Calculated properties

With r2SCAN+D3(BJ), we obtain for zinc-blende CdS (biaxially strained by -1.5% in the (001) plane) a calculated direct band gap of 1.521 eV. Experiment gives unstrained CdS (sphalerite, F-43m) a band gap of 2.42 eV (298 K).
Calculations on Tl2Te5 in I4/m with PBE+D3(BJ) (remark: doubtful: the gap is so narrow that the bands may be crossed or inverted) yield a calculated direct band gap of 0.073 eV.
With r²SCAN, we obtain for MgZn3O4 in P3m1 (biaxially strained by -1% in the (0001) plane) a calculated direct band gap of 1.595 eV. In experiments on MgZn3O4 (alloy, P63mc), the band gap is 3.83 eV (film, optical absorption).
Calculations on Zn2Cd2SSeTe2 in Pmm2 with HSE06@PBE yield a calculated direct band gap of 1.236 eV.
Calculations on MoSSe in P-3m1 (+4.5% [0001] uniaxial strain) with PBE+D3(BJ) yield a calculated direct band gap of 1.640 eV.
With GLLB-SC, we obtain for Hf3ZrO8 in P4/mmm a calculated direct band gap of 6.326 eV.
Calculations on BaMg2P2 in P-3m1 (biaxially strained by +2.4% in the (10-10) plane) with HSE06@PBE yield a calculated direct band gap of 2.294 eV.
Calculations on GeSiO4 in C2221 (shear strain of +2.4% between the [010] and [100] directions) with GGA-PBE yield a calculated direct band gap of 4.066 eV.